DFT results

At the PET-MAD-S 1.6 (machine-learned potential) level, rock-salt GeSe shows a bulk modulus of 58 GPa. Experimentally, GeSe (Pnma) has a bulk modulus of 37.9 GPa.
At the SevenNet-0 (machine-learned potential) level, PdTiGe (space group P6̄2m) (biaxial ε∥ = -3%, (0001) plane) shows a volume of 16 Å³ per atom. Experiment gives unstrained PdTiGe (P-62m) a volume of 15.52 Å³/atom (293 K, diffraction).
At the LDA level, NiCdCl₄ (space group C2/m) shows a volume of 20 Å³ per atom.
According to LDA, As₂Sb₂SeTe₅ (space group Pm) (biaxial ε∥ = +0.5%, (001) plane) (remark: doubtful: the gap is so narrow that the bands may be crossed or inverted) has a calculated smallest direct gap of 0.256 eV.
At the optB88-vdW level, NbTaSc₂O₈ (space group P2) shows a volume of 12 Å³ per atom.
According to PBE, Al₄LuCaGe₄ (space group P2/m) (cell parameters taken from SrLuAl₄Ge₄) has a mean distance to the nearest neighbour of 2.656 Å and a mean distance from the Ca site to its 12 nearest neighbours of 3.292 Å.
According to rigid-ion Morse (force field), SnTiCa₂O₆ (space group Pmm2) (remark: doubtful: the cell is unstable against strain in DFT) has a bulk modulus of 167 GPa.
According to PBEsol, cubic GaMo₄Se₈ (biaxial ε∥ = +0.8%, (001) plane) has an energy relative to the unstrained cell of 0.984 meV/atom and a mean in-plane stress, positive in tension of 1.118 GPa.
According to rigid-ion Morse (force field), Ti₃ZrO₈ (space group P4̄m2) (biaxial ε∥ = -1.2%, (110) plane) has a volume of 12 Å³ per atom.
At the PET-OMAD-S+D3(BJ) (machine-learned potential) level, K₃P (space group P6₃/mmc) shows an energy of formation of -0.3 eV per atom.
At the rev-vdW-DF2 level, Ca2Si2S3Te3 (space group C2/m) (remark: doubtful) shows a density of states within about 0.2 eV of the Fermi level of 0.333 states/eV per atom.
At the rev-vdW-DF2 level, TiPbS₃ (space group R3m) (uniaxial strain ∥ [112̄0]: +2%) shows a lattice constant c of 29.46 Å, a density of 5.241 g/cm³, a mean distance to the nearest neighbour of 2.531 Å, a shortest distance from Pb to its first shell of neighbours of 2.636 Å, a longest distance from Pb to its first shell of neighbours of 2.642 Å and a mean transverse strain of -0.564 %. As measured, unstrained TiPbS3 (tetragonal) has a density of 5.74 g/cm³ (calculated from X-ray cell).